1. rhombohedral Al₂AsP in R3m, -0.75% (0001) biaxial strain: GFN1-xTB (tight binding) volume 21 Å³/atom
2. Sn2Ge2Se3Te in Pm, -1.5% biaxial strain in the (001) plane: rev-vdW-DF2 volume 26 Å³/atom
3. monoclinic GeNiPtSi in Pm: SevenNet-l3i5 (machine-learned potential) volume 14 Å³/atom
4. monoclinic MgO₄Zn₃ in Cm, +1.5% (001) biaxial strain: PW91 volume 12 Å³/atom
5. orthorhombic GaLuSn in Imma, at 4.5 GPa: PBE+D3(BJ) volume 21 Å³/atom
6. orthorhombic molybdenum monocarbide in Cmcm: r2SCAN volume 11 Å³/atom
7. orthorhombic tantalum pentoxide in Pmm2: PET-OMat-S+D3(BJ) (machine-learned potential) volume 13 Å³/atom; vs lab value: Ta2O5 (Pmmm): volume = 12.73 Å³/atom (diffraction)
8. rhombohedral FeNi in R-3m: revTPSS volume 11 Å³/atom; vs lab value: FeNi (P4/mmm): volume = 11.49 Å³/atom (diffraction)
9. monoclinic AlAs₅Ga₂In₂ in Cm, uniaxially strained by +1% along [001]: r2SCAN volume 25 Å³/atom
10. FeCoNi in P3m1: PET-OMat-S (machine-learned potential) volume 11 Å³/atom
11. Al2Au in I4/mcm, at 9 GPa: PET-MAD-S 1.6 (machine-learned potential) volume 16 Å³/atom; vs lab value: Al2Au (Fm-3m) at ambient pressure: volume = 18.00 Å³/atom (diffraction)
12. tetragonal S₅SeZn₆ in P-4m2, uniaxially strained by +3% along [110]: PBEsol volume 20 Å³/atom